First-principles data

* Cu, at 4 gigapascals: PBEsol volume 11.1 Å³/atom [observed: Cu (Fm-3m) at ambient pressure: volume = 11.60 Å³/atom (diffraction)]
* chalcopyrite AgAlTe2: r2SCAN volume 30.7 Å³/atom [observed: volume = 29.31 Å³/atom (diffraction)]
* Re1 S1 Te1 [R3m, rhombohedral], under biaxial strain of +2% in the (0001) plane: r2SCAN+D3(BJ) volume 21.0 Å³/atom [observed: unstrained Re1 S1 Te1 (F-43m): volume = 21.19 Å³/atom (diffraction)]
* orthorhombic NiGe, under biaxial strain of +1.6% in the (010) plane: PET-OMAD-S (machine-learned potential) volume 13.2 Å³/atom [observed: unstrained NiGe (Pnma): volume = 13.40 Å³/atom (diffraction)]
* PdAuAg6 [P4/mmm], -3% uniaxial strain along [001]: PBEsol volume 16.3 Å³/atom
* Ba1 Br1 K3 Se2 [P4/mmm, tetragonal]: PBEsol volume 39.2 Å³/atom
* rock-salt SiC: PBE+D3 volume 8.2 Å³/atom [observed: SiC (27-layer polytype, R3m): volume = 10.34 Å³/atom (diffraction)]
* Al1 Ni4 Y1 [P-6m2, hexagonal]: SevenNet-0 (machine-learned potential) volume 14.2 Å³/atom
* O5 Ti1 W1 [Pm, monoclinic], at 5 gigapascals: PET-OMat-S (machine-learned potential) volume 12.0 Å³/atom
* 3R-MoSSe [R3m, rhombohedral], under biaxial strain of -2% in the (0001) plane: PBE+D3(BJ) volume 17.8 Å³/atom
* CoFe [Fd-3m]: MACE-MPA-0 (machine-learned potential) volume 11.6 Å³/atom [observed: CoFe (Pm-3m): volume = 11.66 Å³/atom (diffraction)]
* BaSrHf2O6 [Fm-3m]: PBEsol volume 14.1 Å³/atom
* C1 Pb1 Sn1 Ta1 [R3m, rhombohedral]: r2SCAN+rVV10 volume 21.3 Å³/atom
* cubic RbCdCl3: PBE volume 29.3 Å³/atom [observed: RbCdCl3 (Pnma): volume = 26.90 Å³/atom (diffraction)]
* Nb2CN [P4/mmm]: PET-OMAD-S (machine-learned potential) volume 10.8 Å³/atom
* Ag1 Al4 Co1 Ni2 [Pmmm, orthorhombic]: PBE volume 13.1 Å³/atom